DFT results

## In3Al2As5 (R3m)
DFT (PBE) results
volume per atom: 27.0 Å^3/atom

## PbHfO3 (R3m), +1% biaxial strain in the (0001) plane
PET-OMat-S (machine-learned potential) results
volume per atom: 14.8 Å^3/atom
observed: unstrained PbHfO3 (Pbam): volume = 14.10 Å³/atom (100 K, diffraction)

## CuAu-ordered Ga2PAs (P-4m2), -1% biaxial strain in the (001) plane
DFT (PBE) results
volume per atom: 22.3 Å^3/atom

## NaLaHf2O6 (Amm2, no. 38)
r2SCAN meta-GGA results
volume per atom: 13.6 Å^3/atom